Computed values

lutetium oxide (Lu<sub>2</sub>O<sub>3</sub>) in No. 148
functional: PBE0@PBE
computed band gap E<sub>g</sub>: 6.57 eV
measured: Lu2O3 (Ia-3): band gap = 5.5 eV (optical edge)

Mg<sub>2</sub>Br<sub>3</sub>F, sheet
functional: DFT (r2SCAN)
electron effective mass: 0.55 m_e